| Crystal | Space group | Case | Functional | V/N [Å3/atom] | experimental value |
|---|---|---|---|---|---|
| tetragonal NaNbWO₆ | P4̄2₁m | -0.5% biaxial strain in the (001) plane | r²SCAN | 12 | - |
| monoclinic TiNiAl₆ | C2 | - | GGA-PBEsol | 15 | - |
| rhombohedral La₄ZnAg₂In | R3̄m | - | r²SCAN | 28 | - |
| orthorhombic Zn₄S₂SeTe | Fmm2 | - | PET-OMAD-S (machine-learned potential) | 22 | - |
| ScSb3Se6 | R-3m | +0.5% biaxial strain in the (0001) plane | rev-vdW-DF2 | 27 | - |
| monoclinic C₇H₄F₂Se | P2₁/m | - | r2SCAN+D3(BJ) | 13 | - |
| trigonal AgSnGaF₆ | P3 | +1.5% biaxial strain in the (0001) plane | r2SCAN+rVV10 | 13 | - |
| MgAl2O4 | R3m | -1.2% uniaxial strain along [11-20] | rigid-ion Morse (force field) | 9 | unstrained MgAl2O4 (Fd-3m): volume = 9.42 Å³/atom (diffraction) |
| orthorhombic Cd₂PtSn | Cmc2₁ | - | r²SCAN | 21 | - |
| rhombohedral IrCo₂PdGa₄ | R3̄m | - | MACE-MPA-0 (machine-learned potential) | 13 | - |
| TaTiIr10 | Pmmm | +1% biaxial strain in the (001) plane | r²SCAN | 15 | - |
| tetragonal ZrPt₄Au₄ | I4/mmm | - | PET-OMat-S (machine-learned potential) | 17 | - |
| Tl2Ga2S3Se | R3m | - | r2SCAN+D3(BJ) | 25 | - |
| tetragonal NaBaAgHfS₄ | P4̄2c | - | r²SCAN | 26 | - |
| tetragonal RhPdAs | P4/nmm | - | r²SCAN | 16 | - |
| orthorhombic Ag₂CdTiSSe₃ | Amm2 | - | MACE-MPA-0 (machine-learned potential) | 27 | - |